Computed values

We ran GGA-PBE on the (010) facet of sodium manganese chloride (Na₂MnCl₄) (Pbam, orthorhombic) (18.1 Å thick) and found that its surface energy σ is 0.22 J/m^2. We ran PBEsol+D3(BJ) on a half-Heusler AsCdLi(110) slab (6.7 Å thick) (remark: doubtful: it includes the strain energy of another functional's geometry) and found that its surface energy σ is 0.86 J/m^2. When the (10-11) surface of Y2TeO6 (R-3) (9.8 Å film) is calculated with GGA-PBE (remark: doubtful: it includes the strain energy of another functional's geometry), the surface energy σ is 0.72 J/m^2. We ran r²SCAN on the (100) facet of lead tin selenide (PbSn₄Se₅) (I4/mmm, tetragonal) (8.6 Å thick) (remark: doubtful: it includes the strain energy of another functional's geometry) and found that its surface energy σ is 0.21 J/m^2. We ran rVV10 on the (100) surface of ScNbSi2 (Pmn21) (5.5 Å film) (remark: doubtful: it includes the strain energy of another functional's geometry) and found that its surface energy σ is 1.85 J/m^2. We ran r²SCAN on a Mo(110) slab (Im3̄m, cubic) (11.2 Å thick) and found that its surface energy σ is 3.08 J/m^2. In the lab, Mo (Im-3m) shows a mean surface energy of 3 J/m². When a MnP-type NiSi(001) slab (Pnma, orthorhombic) (11.0 Å thick) is calculated with r²SCAN (remark: doubtful: it includes the strain energy of another functional's geometry), the surface energy σ is 2.03 J/m^2. When an intermetallic NiAl₂(001) slab (Immm, orthorhombic) (12.0 Å thick) is calculated with MACE-MPA-0 (machine-learned potential), the surface energy σ is 1.27 J/m^2. When the (101̄0) facet of scandium gallium nitride (ScGaN₂) (R3̄m, rhombohedral) (5.4 Å thick) is calculated with LDA (remark: doubtful: it includes the strain energy of another functional's geometry), the surface energy σ is 1.81 J/m^2. When an intermetallic PtAu(112̄0) slab (P6̄m2, hexagonal) (8.3 Å thick) is calculated with GGA-PBEsol, the surface energy σ is 1.70 J/m^2. We ran PET-MAD-S 1.6+D3(BJ) (machine-learned potential) on the (110) surface of CaSeO3 (Pnma) (10.3 Å film) and found that its surface energy σ is 0.69 J/m^2. We ran LDA on an orthorhombic Ag₂O₄S(001) slab (Fddd, orthorhombic) (9.2 Å thick) (remark: doubtful: it includes the strain energy of another functional's geometry) and found that its surface energy σ is 0.67 J/m^2.